Calculated properties

monoclinic magnesium sesquicarbide (Mg2C3) (C2/m), -1.5% biaxial strain in the (100) plane by r2SCAN → energy relative to the unstrained cell 2.329 meV/atom, mean in-plane stress, positive in tension -2.362 GPa
tetragonal Cs2Na2OI2 (I4/mmm) by r2SCAN+D3(BJ) → highest zone-centre vibration of the computed cell 297.0 cm⁻¹
orthorhombic Cd3PbTe4 (Pmm2) by r2SCAN → lowest optical phonon at the zone centre (negative if imaginary) 16.79 cm⁻¹
FrAuSe (Cmcm) by PBEsol (remark: without LO-TO splitting) → highest zone-center phonon 246 cm⁻¹
monoclinic NaLiAg2Sr2S4 (Cm) by r2SCAN → static dielectric constant 10.8
tetragonal NbFeNiSi2 (I-4m2), on the lattice of ZrFeNiSi2 by PBEsol (remark: without LO-TO splitting) → highest zone-center phonon 527 cm⁻¹
orthorhombic stannic oxide (SnO2) (Pbca) by rigid-ion Morse (force field) → volume 11.4 Å³ per atom; vs expt.: SnO2 (P42/mnm): volume = 11.91 Å³/atom (diffraction)
orthorhombic MgZn3O4 (Cmmm), -0.8% uniaxial strain along [100] by PET-MAD-S 1.6 (machine-learned potential) → energy relative to the unstrained cell 0.436 meV/atom, uniaxial stress, positive in tension -1.836 GPa
Li4Sr3Sn2N6 (C2/m) by SevenNet-0 (machine-learned potential) (remark: doubtful: the cell is unstable against strain in DFT) → shear modulus (Hill average) 26.86 GPa, Young's modulus (Hill average) 71.41 GPa, Poisson's ratio (Hill average) 0.329, longitudinal speed of sound in a polycrystal 4.804 km/s, transverse speed of sound in a polycrystal 2.424 km/s, elastic Debye temperature 329.4 K
tetragonal Fr2CsH3 (I4/mmm) by PBEsol → elastic constant C13 1.63 GPa, elastic constant C33 26.67 GPa, elastic constant C44 5.34 GPa, Poisson's ratio (Hill average) 0.197, longitudinal speed of sound in a polycrystal 1.981 km/s, transverse speed of sound in a polycrystal 1.218 km/s
AlBiO4 (Cmmm) by mBJ → calculated band gap 1.21 eV
rhombohedral vanadium diselenide (VSe2) (R3m), at 4 GPa by r2SCAN+D3(BJ) → magnetic moment 0.32 μB per atom
orthorhombic Ta3B4 (Immm) by r2SCAN-L → formation energy -0.74 eV per atom
tetragonal SrMg2Hf2O7 (I4/mmm) by PBEsol → hole mass (harmonic mean over directions) 1.633 m_e, shear modulus (Hill average) 91.18 GPa, Young's modulus (Hill average) 229.3 GPa, Poisson's ratio (Hill average) 0.258, longitudinal speed of sound in a polycrystal 6.420 km/s, transverse speed of sound in a polycrystal 3.669 km/s
monoclinic Mg2OsRuO8 (P2) by HSE03 → largest spin moment on one atom 1.533 μB
trigonal Pt5Se6Te4 (P3m1) by vdW-DF3-opt2 → calculated band gap 0.00 eV
tetragonal SrZrO2S (P4mm) by SevenNet-l3i5 (machine-learned potential) → elastic constant C44 25.77 GPa, Poisson's ratio (Hill average) 0.322, longitudinal speed of sound in a polycrystal 5.752 km/s, transverse speed of sound in a polycrystal 2.947 km/s, elastic Debye temperature 367.7 K
rhombohedral niobium arsenide (NbAs) (R3m) by LAK → calculated band gap 0.00 eV; vs expt.: NbAs (I41md): band gap = 0 eV (a metal, no gap)
rhombohedral Nb3WO6 (R3) by MGGAC → density of states within about 0.4 eV of the Fermi level 0.617 states/eV per atom
TlAsTe2 (R3m) by LC-ωPBE+SOC → volume 30.9 Å³ per atom
rhombohedral Ir4Cu3 (R3), at 10 GPa by SCAN+rVV10 → density of states within about 0.2 eV of the Fermi level 0.858 states/eV per atom
cubic LiCa4B3N6 (Im-3m) by SevenNet-0 (machine-learned potential) → lowest optical phonon at the zone centre (negative if imaginary) 110.0 cm⁻¹
orthorhombic CuPSe (Pnma) by PET-OMAD-S (machine-learned potential) → shear modulus (Hill average) 29.03 GPa, Young's modulus (Hill average) 77.57 GPa, Poisson's ratio (Hill average) 0.336, longitudinal speed of sound in a polycrystal 4.810 km/s, transverse speed of sound in a polycrystal 2.389 km/s, elastic Debye temperature 299.8 K
tetragonal RbLi2OCl (P4/mmm) by PBEsol → onset of strong absorption (10 per μm) 3.885 eV, reflectance at 589 nm 9.712 %, refractive index at 589 nm 1.905, extinction coefficient at 589 nm 0.006, refractive index at 193 nm 1.946, extinction coefficient at 193 nm 0.754